DFT results

We ran r²SCAN+rVV10 on Bi3InTa4O16 in P2 and found that its total magnetic moment per atom is 0.0 Bohr magnetons per atom.

When Co12Ce2Ge7 in P-6 is calculated with r2SCAN, the V/N is 14 Å³/atom.

When Al15VW8O48 in P312 is calculated with HSE06, the V/N is 9 Å³/atom.

We ran r2SCAN on a neutral missing Sc atom (v(Sc)) in pseudobrookite TiSc2O5 (under scandium-rich conditions) and found that its E_f is 12.7 eV.

When Li2Pb2S3 in P-3m1 is calculated with r²SCAN+rVV10, the modulus of rigidity is 26 GPa and the elastic modulus is 67 GPa.

When BiSc2I2 in R-3m is calculated with r²SCAN+D4, the V/N is 32 Å³/atom.

When CdNi4Tb in F-43m is calculated with r2SCAN, the V/N is 14 Å³/atom.

We ran r2SCAN on PbLi2SiO4 in I-42m and found that its total magnetic moment per atom is 0.0 Bohr magnetons per atom.

When CaAsP2 in P-1 is calculated with HSE06, the V/N is 21 Å³/atom.

We ran HSE06 on Sr6Si2O in P2_1/c and found that its theoretical band-gap energy is 0.6 eV.

We ran HSE06 on In18Mo2O36S in P-3 and found that its theoretical energy gap including spin-orbit interaction is 3.00 eV, its crystallographic density D_x is 6.98 g cm⁻³ and its formation energy with respect to competing phases is 102 meV per atom.

When Cu3Ce3Sb4 in I-43d is calculated with r2SCAN (remark: the magnetic order is undecided), the total magnetic moment per atom is 0.0 Bohr magnetons per atom.

We ran r2SCAN on Sc6Pt5Ga in Cmmm and found that its modulus of rigidity is 39 GPa and its elastic modulus is 106 GPa.

When CoLu8Ge3O20 in P1 is calculated with r2SCAN, the ΔE_f is -3.0 eV per atom.

We ran HSE06 on ScO2 (scandium dioxide) in C2/m and found that its theoretical band-gap energy is 5.2 eV.

We ran the study of adsorption in HSE06 (starting from r²SCAN+rVV10's structures) on the (001) surface of Sr2SnO4 in P42/ncm and found that its adsorption energy E_ads of CO calculated with the HSE06 hybrid functional is -0.82 eV.

When SnGa2MgAs4 in I-4 is calculated with r2SCAN, the ΔE_f is -0.4 eV per atom.

We ran HSE06 with spin-orbit coupling where it matters, at 300 K on YLa3O6 in Ia-3 and found that its m*_DOS,e (HSE06) is 0.61 m₀.

We ran HSE06 on CaAl2Si2-type Cd2BaAs2 and found that its theoretical minimum direct energy gap is 0.98 eV and its theoretical energy gap including spin-orbit interaction is 0.87 eV. Measurements on it find a band gap of 0.73 eV (powder, photoluminescence).

We ran HSEsol on MgBa7As16S32 in P1 and found that its theoretical band-gap energy is 2.4 eV.

When gamma-bismuth stannate is calculated with an optimally tuned hybrid (PBE-based, with a spin-orbit correction), the theoretical lowest direct band gap minus fundamental band gap from the optimally tuned hybrid is 0.31 eV.

When TbCuOS in P4/nmm is calculated with r2SCAN, the crystallographic density D_x is 7.39 g cm⁻³ and the formation energy with respect to competing phases is 26 meV per atom.

We ran r2SCAN on GdNi2Hg in Pmma and found that its V/N is 17 Å³/atom.

We ran band alignment in G0W0 (on r²SCAN's bands) on the (1 0 0) surface plane of ordered Mg0.5Cd0.5Te in P-4m2 and found that its G0W0 ionization potential is 6.75 eV, its EA (G0W0) is 3.96 eV, its G0W0 valence band offset (hole barrier) from CdTe at the most stable surface is 0.45 eV, its G0W0 barrier min(Φ_e, Φ_h) for injection from CdTe is 0.45 eV and its ΔE_c relative to CdTe (G0W0, most stable surface) is 0.53 eV.